PBEsol run on tetragonal BaV2P2 (I4/mmm) (remark: without LO-TO splitting) finished: highest zone-center phonon frequency = 387 cm⁻¹
vdW-DF-cx run on cubic Ti3Sn (Pm-3m) finished: calculated band gap = 0.0 eV
PBEsol run on rhombohedral In2GaAl2N5 (R3m), +1% uniaxial strain along [1-100] (remark: doubtful) finished: static dielectric constant = 11
HSE03 run on monoclinic Zn3PI3 (Pm), -2.4% uniaxial strain along [100] finished: calculated band gap = 2.8 eV
MACE-MPA-0 (machine-learned potential) run on trigonal La2YO3 (P-3m1) (remark: without LO-TO splitting) finished: highest zone-center phonon frequency = 338 cm⁻¹
PBEsol run on rhombohedral CoPtH6 (R-3) finished: volume = 7 Å³ per atom
rev-vdW-DF2 run on tetragonal WNi3Zn2 (P4/mmm) finished: formation energy = -0.2 eV per atom
PBEsol run on Li2Ta2SeS3 (P3m1), -0.75% uniaxial strain along [1-100] finished: lowest optical phonon at the zone centre (negative if imaginary) = 45.07 cm⁻¹, mean electronic relative permittivity = 11.79, long-wavelength refractive index (mean over directions) = 3.434
PET-MAD-S 1.6 (machine-learned potential) run on tetragonal In2GaAsSb2 (P-4m2) (remark: without LO-TO splitting) finished: highest zone-center phonon frequency = 221 cm⁻¹
vdW-DF2 run on orthorhombic Sb3GaN2As2 (Amm2) finished: formation energy = 0.4 eV per atom
SG4 run on hexagonal CaCdOTe (P63mc) finished: elastic Debye temperature = 241.7 K
PBEsol+DMFT run on tetragonal Fe3CoPt2 (P4/mmm) finished: largest lasting moment of a d shell in the paramagnet = 2.593 μB, largest instantaneous moment of a d shell = 2.822 μB
LDA run on monoclinic Ag2PbGeS2Se2 (C2) finished: formation energy = -0.3 eV per atom
r²SCAN run on monoclinic Na2CdSiSeTe3 (Cm) finished: formation energy = -0.7 eV per atom
PBEsol run on orthorhombic YBO2Se (Cmc21) finished: mean electronic relative permittivity = 4.357, long-wavelength refractive index (mean over directions) = 2.087
r²SCAN run on rhombohedral Zn5S4Se (R3m) finished: hole mass (harmonic mean over directions) = 0.431 m_e
r²SCAN run on L12 Fe3Pt (Pm-3m), +2.4% biaxial strain in the (110) plane, other dimensions held finished: mean distance to the nearest neighbour = 2.648 Å, shortest distance from Pt to its first shell of neighbours = 2.648 Å, longest distance from Pt to its first shell of neighbours = 2.711 Å
r²SCAN run on hexagonal MoPdGe (P-62m), on the lattice of TiPdGe finished: calculated band gap = 0.0 eV
r²SCAN run on triclinic CsGeSe3 (P-1) finished: static dielectric constant = 9
r²SCAN run on hexagonal TaSe2 (P63/mmc) finished: volume = 26 Å³ per atom [experiment: volume 21.58 Å³/atom (diffraction)]
LDA run on cubic GaSb finished: formation energy = -0.1 eV per atom [experiment: formation enthalpy -41.86 kJ/mol (298 K)]
r²SCAN run on trigonal HfMoInN (P-3m1) finished: density of states within about 0.2 eV of the Fermi level = 0.659 states/eV per atom
PET-OMAD-S (machine-learned potential) run on tetragonal Au3Zn (P4/mmm) finished: elastic constant C44 = 41.95 GPa, Poisson's ratio (Hill average) = 0.437, longitudinal speed of sound in a polycrystal = 3.229 km/s, transverse speed of sound in a polycrystal = 1.083 km/s, elastic Debye temperature = 145.4 K
r²SCAN+rVV10 run on tetragonal LaCoP (I41md), on the lattice of LaRhP finished: density of states within about 0.2 eV of the Fermi level = 0.336 states/eV per atom, spin polarisation near the Fermi level = -25.74 %, largest spin moment on one atom = 1.473 μB
N12 run on orthorhombic Cs3RbC4N4 (Fmm2) finished: highest zone-centre vibration of the computed cell = 2169 cm⁻¹, energy of mixing from RbCN and CsCN in the Pmmn structure = 3.329 meV/atom
r²SCAN run on rhombohedral LiInGe2O6 (R3) finished: formation energy = -1.8 eV per atom
rSCAN run on hexagonal LaN (P63/mmc) finished: density of states within about 0.2 eV of the Fermi level = 0.051 states/eV per atom
r²SCAN run on monoclinic MgBeO2 (Cm) finished: volume = 9 Å³ per atom
PBEsol run on rhombohedral InRhTe2 (R-3m) finished: volume = 29 Å³ per atom
HSE06 run on Pb5Se3Te2 (R3m) finished: calculated band gap = 1.2 eV
r²SCAN run on orthorhombic Ti2Cr (Cmcm), +2.4% uniaxial strain along [010], other dimensions held finished: mean distance to the nearest neighbour = 2.483 Å, shortest distance from Ti to its first shell of neighbours = 2.481 Å, longest distance from Ti to its first shell of neighbours = 3.068 Å
PET-MAD-S 1.6 (machine-learned potential) run on Ta2NbSb (P42/mmc) (remark: without LO-TO splitting) finished: highest zone-center phonon frequency = 247 cm⁻¹